DFT (PBEsol) run on cesium tetrachlorozincate (space group P2_1/m) finished: formation energy = -1.76 eV/atom [experiment: Cs2ZnCl4 (Pnma): formation enthalpy -1340.5 kJ/mol, or -1.9847 eV/atom (298.2 K, solution calorimetry)]
PET-OMat-S (machine-learned potential) run on SnGe2SeTe2 (space group P3m1) finished: shear modulus (Hill average) = 17.23 GPa, Young's modulus (Hill average) = 43.26 GPa, elastic constant C11 = 66.60 GPa, elastic constant C12 = 20.09 GPa, elastic constant C13 = 20.15 GPa, elastic constant C33 = 30.64 GPa
rev-vdW-DF2 run on Sb3Ga3P2As4 (space group Cm) finished: volume = 24.3 Å³/atom
DFT (LDA) run on Zn3SiSe (space group P3m1), sheet, 1 layer finished: density of states within about 0.2 eV of the Fermi level = 0.219 states/eV per atom
rev-vdW-DF2 run on TiMoSe2Te2 (space group P3m1), Br atom occupying a Te lattice site (next to 3 Ti), substitution level 1/8 finished: substitution energy = -1.28 eV
revPBE run on B2PSb(11-20) surface (space group P3m1), t_film = 3.5 Å (remark: doubtful: it includes the strain energy of another functional's geometry) finished: surface energy = 0.56 J/m2
DFT (r2SCAN) run on rocksalt zinc telluride (space group Fm-3m) finished: lattice constant a = 5.727 Å, density = 6.824 g/cm³, mean distance to the nearest neighbour = 2.863 Å, mean distance from Zn to its 6 nearest neighbours = 2.863 Å [experiment: ZnTe (F-43m): density 5.636 g/cm³ (300 K)]
DFT (PBE) run on TiCuAl4 (space group Cmmm), neutral missing Al atom (site 3 of 5), supercell size: 24 atoms finished: density of states within about 0.4 eV of the Fermi level = 0.438 states/eV per atom
DFT (PBEsol) run on Cu3Au-type Pt3Cd(111) surface, t_film = 4.6 Å finished: work function = 5.14 eV
DFT (PBE) run on NbSbO5 (space group Cc), neutral missing O atom (next to 1 Nb and 2 Sb), 28-atom cell, μ_i = μ_i(pure element) finished: formation energy = 2.70 eV
DFT (PBE) run on Mg6ZnS7 (space group R-3m) finished: lattice constant a = 3.687 Å, lattice constant c = 63.16 Å
DFT (PBEsol) run on yttrium nitride(001) surface (space group Fm-3m), t_film = 9.6 Å (remark: doubtful: the gap is so narrow that the bands may be crossed or inverted) finished: calculated smallest direct gap = 0.107 eV [experiment: bulk YN (Fm-3m): smallest direct gap 1.45 eV (powder, optical absorption edge)]
PBE0@PBE run on Cs4H4SeS3O16 (space group P1) finished: calculated band gap = 6.98 eV
DFT (PBE) run on CuPt-type Ga2AsSb finished: lattice constant a = 4.240 Å, lattice constant c = 20.78 Å
DFT (LDA) run on Hf3ZrS4Se4 (space group Pm) finished: calculated band gap = 0.28 eV
DFT (LDA) run on TlGaSSe, two-dimensional (2D) nanosheet finished: calculated widest gap near the Fermi level = 0.420 eV, calculated gap between filled and empty levels = 0.420 eV